DFT results

| Crystal | Symmetry | Case | Functional | Remark | Result | experiment |
|---|---|---|---|---|---|---|
| BeMg3S2Se2 | R3m, No. 160 | - | GW (G0W0@r2SCAN) | - | calculated band-gap energy 4.52 eV | - |
| CaZrSeO6 | P312, No. 149 | - | BEEF-vdW | without LO-TO splitting | highest Γ-point phonon frequency 650 cm^-1 | - |
| Pt3O4 | Pm-3n, No. 223 | -1% strain applied along the [001] axis | DFT-r2SCAN | doubtful | electronic density of states near the Fermi level (within about 0.4 eV) 0.616 states/eV per atom | - |
| inverse perovskite Sc3InN | - | at 4.5 GPa | LAK | - | mean atomic volume 17.7 A^3/atom | Sc3InN (Pm-3m) at ambient pressure: volume = 17.60 Å³/atom (diffraction) |